Formula, Space group, Case, Method, Remark, Volume per atom [Å³ per atom], experiment
indium gallium aluminum arsenide InGa2Al3As6, P3m1, -, PET-OMat-S (machine-learned potential), -, 24.6, -
Cd4SSe2Te, P4/mmm, -, DFT-PBEsol, -, 22.9, -
CoAl5, P-3m1, -, MS-PBEl, -, 15.0, -
strontium uranium copper sulfide Sr2UCu2S5, C2/m, -, DFT-PBEsol, -, 20.7, -
Rh-Pd compound RhPd3, Pmmn, -, DFT-r2SCAN, "doubtful: the run may have ended in a false, metastable or unconverged electronic or spin state", 14.7, -
trirutile lithium hexafluorotitanate, -, ε_biax = +2.4% in the (100) plane, DFT-r2SCAN, -, 10.7, unstrained Li2TiF6 (P42/mnm): volume = 10.64 Å³/atom (diffraction)
molybdenum disulphide, P-6m2, ε_biax = -1.5% in the (0001) plane, r2SCAN+D3(BJ), -, 17.9, unstrained MoS2 (R3m): volume = 17.68 Å³/atom (diffraction)
gallium aluminum nitride GaAlN2, P3m1, "P3m1-type order, 50% pairs of dissimilar atoms", DFT-PBEsol, -, 10.9, -
strontium peroxide, I4/mmm, [100] axis strained uniaxially by -2%, DFT-HSE06, -, 13.8, unstrained SrO2 (I4/mmm): volume = 13.76 Å³/atom (diffraction)
TlPbI2Br, Pmmm, at 1.5 GPa, PET-OMAD-S (machine-learned potential), -, 37.4, -
rock-salt CaO, Fm-3m, -3.6% biaxial strain in the (110) plane, MACE-MPA-0 (machine-learned potential), -, 13.4, "unstrained CaO (Fm-3m): volume = 13.94 Å³/atom (298 K, diffraction)"
TaPtS2Se2, P2/m, -, r2SCAN+D3(BJ), -, 21.1, -
monoclinic double perovskite strontium yttrium niobate, -, pressure: 8 GPa, CHGNet 0.3.0 (machine-learned potential), -, 13.8, "Sr2YNbO6 (P21/c) at ambient pressure: volume = 14.05 Å³/atom (293 K, diffraction)"
strontium nitride, C2/m, -, DFT-r2SCAN, -, 21.4, -
Ga8Te3Se5, P3m1, -, r2SCAN+D3(BJ), -, 26.6, -
CuSbSn, R-3m, -, PET-OMat-S (machine-learned potential), doubtful: it relaxed to a cell whose proportions differ from the given one's by over 8%, 23.4, -
V-Al compound V2Al, Fmmm, -, DFT-HSE06, -, 13.7, -
cesium rubidium gadolinium sulfide CsRb3Gd4S8, R-3m, -, DFT-PBEsol, -, 27.5, -
lithium hexafluoroplumbate, P-31m, -, SevenNet-0 (machine-learned potential), -, 12.1, -
Cu2Ni, P-3m1, -, PET-OMat-S (machine-learned potential), -, 11.3, -
15R-zinc sulphide, R3m, [0001] axis strained uniaxially by -0.75%, DFT-r2SCAN, -, 19.5, "unstrained ZnS (15-layer polytype, R3m): volume = 19.85 Å³/atom (diffraction)"
CoOF, P41212, spins parallel, DFT (LDA), doubtful, 9.0, -
Zr4Fe2Pt2SbAs3, C2, ε_biax = -4.5% in the (100) plane, DFT-r2SCAN, -, 17.7, -
cubic perovskite cesium cadmium fluoride, Pm-3m, -, r2SCAN+rVV10, -, 17.8, -
Li-Mg-W-Pd compound Li3MgW2Pd18, I4mm, -, DFT-PBEsol, -, 14.4, -
Cu-Al compound Cu2Al3, I4/mmm, -, DFT-r2SCAN, -, 13.8, -
Ni3Cu3Ga2, Pmmm, -, SOGGA11, -, 12.8, -
silver metaphosphate, R-3, -, DFT-PBEsol, -, 10.5, AgPO3 (P21/c): volume = 13.11 Å³/atom (diffraction)
MoP2, Cmc21, -0.8% biaxial strain in the (001) plane, DFT-r2SCAN, -, 14.6, -
C10Br22, P-1, -, rVV10, -, 24.5, -
tantalum vanadium chromium nitride Ta3VCrN5, R3m, -, DFT-HSE06, -, 10.1, -
MnTeS2, R-3m, ε_biax = +2% in the (0001) plane, DFT-r2SCAN, doubtful, 22.8, -